Simulation summary

- CaMgGe2 (Pnma): r²SCAN magnetization M 0.00 μB per atom
- TiZr$_{2}$O$_{6}$ (P2$_{1}$/c): r²SCAN formation energy -3.58 eV/atom
- VRhS$_{4}$ (Cm): r2SCAN+rVV10 theoretical bandgap 0.00 eV
- InAg$_{3}$GeO$_{5}$ (Cm): r²SCAN ρ 7.33 g/cc, E$_{compound}$ − E$_{competing}$ phases 27 meV per atom, atomization energy per atom 3.97 eV/atom
- Sn$_{2}$CaSe$_{4}$F$_{2}$ (R$\bar{3}$m): r²SCAN cell volume per atom 23.2 Å3/atom
- TiSbO2 (Cmc21): r2SCAN+U+rVV10 cell volume per atom 15.1 Å3/atom
- CrB-type NbB (Cmcm): r²SCAN cell volume per atom 11.4 Å3/atom; vs experiment: volume = 11.39 Å³/atom (diffraction)
- GaNiO$_{3}$ (R3): r2SCAN+U formation energy -1.49 eV/atom
- CuTa$_{4}$C (P2$_{1}$3): r²SCAN formation energy -0.17 eV/atom
- Cu$_{2}$NbHf (R3m): r²SCAN magnetization M 0.00 μB per atom
- Zn$_{2}$Re$_{6}$Zr$_{3}$Hf (P3m1): r²SCAN ρ 13.75 g/cc, E$_{compound}$ − E$_{competing}$ phases 15 meV per atom, atomization energy per atom 6.36 eV/atom, total DOS at the Fermi energy 0.69 per eV per atom
- ZrGa$_{3}$O$_{6}$ (Pnnm): r²SCAN ρ 5.44 g/cc, E$_{compound}$ − E$_{competing}$ phases 174 meV per atom, atomization energy per atom 5.47 eV/atom
- Ga$_{3}$YGe (R3m), without spin polarization: r²SCAN cell volume per atom 21.8 Å3/atom
- BaMgTe2 (Pnma): r2SCAN+rVV10 ρ 4.98 g/cc, E$_{compound}$ − E$_{competing}$ phases 37 meV per atom, atomization energy per atom 3.80 eV/atom
- Hg$_{2}$GeBi$_{4}$ (P2$_{1}$/m): r2SCAN+rVV10 ρ 9.89 g/cc, E$_{compound}$ − E$_{competing}$ phases 46 meV per atom, atomization energy per atom 2.20 eV/atom, total DOS at the Fermi energy 0.22 per eV per atom
- AgMoPO4F2 (P-1): r2SCAN+U cell volume per atom 13.7 Å3/atom